IrAlO₄ (space group I4₁md, tetragonal), pressure: 7.5 GPa by GGA-PBEsol -> reflectance (589 nm) 23.21 %, index of refraction at 589 nm 2.266, extinction coefficient at 589 nm 1.066, index of refraction at 193 nm 2.366, extinction coefficient at 193 nm 0.834
GeTeF₆ (space group R3̄, rhombohedral), pressure: 5 GPa by HSE -> calculated minimum direct band gap 3.605 eV, harmonic average of the effective mass of holes over crystal directions 0.483 mₑ
WCoSi (space group F4̄3m, cubic) by r²SCAN -> enthalpy of formation 0.0 eV/atom
UNiGa (space group P6̄2m, hexagonal) by GGA-PBEsol -> N(E) within ~0.2 eV of EF 1.718 states/eV per atom, spin polarization ratio near the Fermi energy 71.78 %, VRH shear modulus G 50.57 GPa, VRH Young's modulus 135.2 GPa, C11 174.9 GPa, C12 96.74 GPa
Sn₂As₂Te₅ (space group P3̄m1, trigonal), P3̄m1 atomic arrangement with 29% mixed pairs by r2SCAN+rVV10 -> lattice parameter a 4.235 Å, unit-cell parameter c 17.19 Å, mass per unit volume 6.376 g cm⁻³, ⟨dNN⟩ 2.982 Å
MoCo₅ (space group Cmmm, orthorhombic), biaxially strained by -3% in the (100) plane by r²SCAN -> lattice parameter a 3.649 Å, b 10.61 Å, unit-cell parameter c 3.427 Å, mass per unit volume 9.780 g cm⁻³, ⟨dNN⟩ 2.420 Å, minimum distance from Mo to its nearest neighbors 2.503 Å
Pb₃ZnSSe₃ (space group Amm2, orthorhombic) by PET-OMat-S (machine-learned potential) -> cell volume per atom 29 Å³ per atom
Ag₂ZnAsSeS₃ (space group Cm, monoclinic), Cm atomic arrangement with 50% mixed pairs by GGA-PBEsol -> cell volume per atom 22 Å³ per atom
ZnTe (space group P6₃/mmc, hexagonal) by GGA-PBEsol -> enthalpy of formation -0.1 eV/atom [lab value: ZnTe (zincblende (B3), F-43m): formation enthalpy -120 kJ/mol (298 K)]
CaHfSiO₅ (space group C2/c, monoclinic) by MACE-MPA-0 (machine-learned potential) (remark: without LO-TO splitting) -> highest Γ-point phonon frequency 946 cm⁻¹
Mg₃Bi₂S₂Cl₈ (space group C2/m, monoclinic) by r2SCAN+D3(BJ) -> electron band mass 0.97 mₑ
TiMo3Si8 (space group Pm), on the lattice of TiMo3Ge8 by r²SCAN -> N(E) within ~0.4 eV of EF 0.376 states/eV per atom
C₅FeO₅ (space group C2/c, monoclinic) by rev-vdW-DF2 (remark: doubtful: it includes the strain energy of another functional's geometry) -> enthalpy of formation -0.7 eV/atom
Fe3Se3S (space group R-3m) by r²SCAN -> magnetization M 1.4 Bohr magnetons per atom
TaCo₂Al₅ (space group I4/mmm, tetragonal), pressure: 6 GPa by optB86b-vdW -> N(E) within ~0.2 eV of EF 0.189 states/eV per atom
α-PbO₂ (space group Pbcn, orthorhombic) by r²SCAN -> lattice parameter a 5.057 Å, b 5.956 Å, unit-cell parameter c 5.489 Å, mass per unit volume 9.610 g cm⁻³, ⟨dNN⟩ 2.140 Å, minimum distance from O to its nearest neighbors 2.140 Å [lab value: a = 4.947, b = 5.951, c = 5.497 Å (diffraction, on the paper's own axes), density 9530 kg/m³ (α)]
WPdSi (space group Pnma, orthorhombic) by PBEsol+DMFT -> maximum PM-phase persistent d-shell moment 0.023 Bohr magnetons, maximum instantaneous local moment of a d shell 0.791 Bohr magnetons, quasiparticle mass renormalisation 1.006
Pb₃CdS₂Se₂ (space group R3m, rhombohedral), biaxially strained by -2.25% in the (112̄0) plane by HSE -> cell volume per atom 26 Å³ per atom
B₂PN (space group I4̄2d, tetragonal) by r²SCAN -> cell volume per atom 9 Å³ per atom
In₂GaSbN₄ (space group Amm2, orthorhombic), at the lattice parameters of In₂GaAlN₄ by r²SCAN -> N(E) within ~0.2 eV of EF 0.244 states/eV per atom
HfCo₂NiGe₂ (space group P4̄m2, tetragonal), at the lattice parameters of HfPd₂NiGe₂ by GGA-PBEsol -> ⟨dNN⟩ 2.571 Å, avg. NN distance at the Co site (9 neighbors) 2.672 Å
Rb₃NiO₂ (space group P4₂/mnm, tetragonal), alternating spin-up and spin-down (001) planes by r²SCAN -> magnetization M 0.0 Bohr magnetons per atom
CdZn₆Se₇ (space group R3m, rhombohedral) by r²SCAN -> enthalpy of formation -0.8 eV/atom
W3Si2 (space group P4/mbm), +2% biaxial strain in the (001) plane by PBEsol+SOC -> calculated Eg 0.0 eV
Zr3W2 (space group I4/mmm), -1.6% uniaxial strain along [001] by OFR2 -> calculated Eg 0.0 eV
InGaPSb (space group R3m, rhombohedral) by GGA-PBEsol -> cell volume per atom 27 Å³ per atom
V₄WIn₃ (space group P4/mmm, tetragonal) by MACE-MPA-0 (machine-learned potential) -> cell volume per atom 17 Å³ per atom
Mg₄ZnHgAs₄ (space group P3m1, trigonal), uniaxial strain ε = -4.5% along [0001] by HSEsol -> calculated Eg 0.5 eV
PbSnS₂ (space group Amm2, orthorhombic), biaxially strained by +0.5% in the (001) plane by LDA (VWN) -> calculated Eg 0.6 eV [lab value: unstrained PbSnS2 (Pnma): optical gap 1.05 eV]
Eu₂SnSeTe₂ (space group Imm2, orthorhombic) by HSE -> magnetization M 2.3 Bohr magnetons per atom
Mo₄Al (space group I4/m, tetragonal) by PET-OMat-S (machine-learned potential) (remark: without LO-TO splitting) -> highest Γ-point phonon frequency 313 cm⁻¹
Sc4Ni6SiGe (space group P-3m1), +1.6% uniaxial strain along [11-20] by MACE-MPA-0 (machine-learned potential) -> cell volume per atom 14 Å³ per atom